TPSS gives Al4Pb (I4/m, No. 87) an electronic density of states near the Fermi level (within about 0.2 eV) of 0.437 states/eV per atom.

SevenNet-0 (machine-learned potential) predicts that LiTl2AlCl6 (Fm-3m, No. 225) (remark: without LO-TO splitting) has a top zone-centre optical mode of 320 cm^-1.

MACE-MPA-0+D3(BJ) (machine-learned potential) gives InAlTe3 (P21/m, No. 11) (shear strain of +2.4% between the [010] and [001] directions) a total energy per atom referenced to zero strain of 0.454 meV atom⁻¹ and a τ_shear of 0.186 GPa.

r2SCAN+D3(BJ) gives orthorhombic Sb2Se3 (Pnma, No. 62) (under uniaxial strain of +2% in the [001] direction, other dimensions fixed) a total energy per atom referenced to zero strain of 1.327 meV atom⁻¹ and a σ_uniaxial (tensile > 0) of 0.724 GPa.

LDA gives Pb2SnBr6 (R-3m) a computed band gap E_g of 1.85 eV.

PBEsol gives In3AsO4 (P63, No. 173) a lowest optical-branch frequency at the BZ center (negative for an imaginary mode) of 42.66 cm^-1.

PBEsol gives CsRb2I3 (P-3m1) an elastic tensor component C13 of 8.98 GPa, an elastic tensor component C33 of 14.15 GPa, an elastic tensor component C44 of 8.75 GPa, a Poisson's ratio (Hill) of 0.298, a polycrystalline longitudinal sound velocity of 2.155 km s⁻¹ and an aggregate shear-wave velocity V_S of 1.155 km s⁻¹.

PET-OMat-S (machine-learned potential) gives BaSr3S4 (P4/mmm, No. 123) an average volume per atom of 29.5 Å³ per atom.

r2SCAN predicts that K4H2ClBr (P2/m, No. 10) (under an applied pressure of 8 GPa) has a computed band gap E_g of 4.78 eV.

PBEsol predicts that PbCd3S4 (Cm) has a formation energy of -0.54 eV per atom.

HSEsol+SOC predicts that chalcopyrite AuInS2 has an average volume per atom of 23.2 Å³ per atom.

r2SCAN+D3(BJ) gives Ga3AlP2As2 (Pmm2, No. 25) (under an applied pressure of 0.5 GPa) a computed band gap E_g of 1.51 eV.

r2SCAN+rVV10 predicts that LuSBr (Pmmn, No. 59) has a lowest optical-branch frequency at the BZ center (negative for an imaginary mode) of 40.61 cm^-1.

r2SCAN+rVV10 gives InB2As2Sb (Imm2) (remark: doubtful: it includes the strain energy of another functional's geometry) a formation energy of 0.15 eV per atom.

vdW-DF-C09 predicts that In2GaN2As (P3m1, No. 156) has an electronic density of states near the Fermi level (within about 0.2 eV) of 0.222 states/eV per atom.

LDA predicts that TaWCu2 (Pm, No. 6) has a formation energy of 0.16 eV per atom.

r2SCAN gives beta-TeO3 (under an applied pressure of 2 GPa) an average volume per atom of 11.3 Å³ per atom. Experiment gives TeO3 (R-3c) at ambient pressure a volume of 11.35 Å³/atom (diffraction).

PBEsol gives Mg3V2O8 (Cmce, No. 64) (under biaxial strain of +1.5% in the (100) plane, other dimensions fixed) a computed band gap E_g of 3.31 eV. In experiments on unstrained Mg3V2O8 (Cmce), the optical gap is 3.85 eV (fundamental absorption boundary, optical absorption).

r2SCAN gives AgCaAlTe3 (P1, No. 1) an average volume per atom of 31.6 Å³ per atom.

LDA gives TiNiSi4 (R-3m, No. 166) (-1.5% uniaxial deformation along [11-20]) an average volume per atom of 14.0 Å³ per atom.

MACE-MPA-0 (machine-learned potential) gives Ni2ZrGe2 (I4/mmm, No. 139) a formation energy of -0.57 eV per atom.

vdW-DF3-opt1 gives A15 Nb3Pt an electronic density of states near the Fermi level (within about 0.4 eV) of 1.114 states/eV per atom.

PBEsol gives In6N2P2SbAs (P1, No. 1) a lowest optical-branch frequency at the BZ center (negative for an imaginary mode) of 45.71 cm^-1.

SOGGA predicts that LiTlCl2 (Cmcm, No. 63) (under biaxial strain of +3% in the (010) plane, other dimensions fixed) has an average electronic part of the relative permittivity of 3.527 and a directionally averaged long-wavelength refractive index of 1.878.